First-principles data

Formula  Symmetry  System  Functional  Remark  Result  experiment
Cu2Al3  P-3m1  -  EAM (force field)  -  V/N 14 A^3/atom  -
Ti2CoAl3  R-3m  at 8 GPa  HSE06  -  V/N 14 A^3/atom  -
Ca2LaRuO6  P-1  -  SevenNet-l3i5+D3(BJ) (machine-learned potential)  not the ground state; doubtful; without LO-TO splitting  highest-frequency Γ mode without LO–TO splitting 682 cm⁻¹  -
NaRhSe2  R-3m  -  r2SCAN  -  hole conductivity effective mass (directional harmonic mean) 1.606 m₀  -
CdInAlSe3Te  P1  +3.6% uniaxial strain along [100]  PBEsol  -  strain energy 3.152 meV per atom; stress along the uniaxial loading direction (positive for tension) 1.040 GPa  -
LaScPS  R3m  -  PBEsol  -  electronic DOS in a window of about ±0.2 eV centered on the Fermi energy 0.356 states/eV per atom; mean Fermi speed 6.356 10⁵ m/s; G_Hill 52.84 GPa; Young's modulus (Voigt–Reuss–Hill average) 132.9 GPa; c11 153.7 GPa; c12 46.96 GPa  -
MoMnFeAl  P4mm  -  MS2  -  electronic DOS in a window of about ±0.2 eV centered on the Fermi energy 0.406 states/eV per atom; mean Fermi speed 2.737 10⁵ m/s  -
chalcopyrite LGSe  -  -  N12  -  calculated band gap 2.2 eV  band gap = 3.4 eV (powder, optical band gap)
antifluorite lithium telluride  -  -1.5% biaxial strain in the (001) plane  v2-sregTM  -  calculated band gap 2.6 eV  -
Ta3TiN2  P3m1  -  PET-OMat-S (machine-learned potential)  -  E_form -1.0 eV per atom  -
Ag2Hg2Sc2TeS5  P1  -  HISS  -  calculated band gap 1.9 eV  -
HfRu3B  Pm-3m  -  AM05  -  V/N 13 A^3/atom  -
cubic perovskite strontium ferrate(IV)  -  +3% uniaxial strain along [001]  WC  -  net spin moment 0.7 μB per atom  unstrained SrFeO3 (Pm-3m): saturation moment per atom = 0.7 μB (in a saturating field, 4 K, pulsed-field magnetization along [111])
3R-niobium disulfide  -  -0.5% biaxial strain in the (0001) plane  HSE06+D3(BJ)  without LO-TO splitting  highest-frequency Γ mode without LO–TO splitting 412 cm⁻¹  unstrained NbS2 (3-layer polytype, R3m): highest zone-centre phonon = 450 cm⁻¹ (Raman spectroscopy)
Hf2TiZr6Ag3  Cmmm  +3% biaxial strain in the (001) plane, other dimensions held  r2SCAN  -  average nearest-neighbour interatomic distance 3.094 angstrom; shortest Ti nearest-neighbour distance 3.134 angstrom; longest Ti–X distance (X = first-shell neighbor) 3.227 angstrom  -
L12 CrNi3  -  -  PBEsol+DMFT  -  largest persistent d-electron local moment in the paramagnet 2.711 Bohr magnetons; instantaneous d-shell moment (maximum over sites) 3.207 Bohr magnetons  -
Li2TlGaTe4  I-4  +2% uniaxial strain along [001]  PBEsol+D3(BJ)  -  calculated band gap 1.0 eV  -
CaAgO2  P4/mmm  -  MACE-MPA-0 (machine-learned potential)  -  lowest zone-center optical phonon frequency (negative if imaginary) -78.18 cm⁻¹  -
MgCu2GeTeSe3  Cm  -  r2SCAN  -  lattice constant a 8.263 angstrom; b-axis lattice constant 8.238 angstrom; c 6.949 angstrom; mass density 5.094 g cm⁻³; average nearest-neighbour interatomic distance 2.453 angstrom; ∠(a, c) of the conventional cell 125.8 degrees  -
Zn5S4Te  R3m  -  Stillinger-Weber (force field)  without LO-TO splitting  highest-frequency Γ mode without LO–TO splitting 453 cm⁻¹  -
In5AlP4Sb2  P3m1  -0.75% uniaxial strain along [1-100]  PBEsol  -  V/N 27 A^3/atom  -
HfZrBr8  P2  -  B3PW91  -  calculated band gap 4.4 eV  -
PtAg3  Pm-3m  +1% uniaxial strain along [111]  r2SCAN  -  V/N 17 A^3/atom  -
MgCd2WO6  R3  at 7.5 GPa  MACE-MPA-0+D3(BJ) (machine-learned potential)  -  V/N 11 A^3/atom  -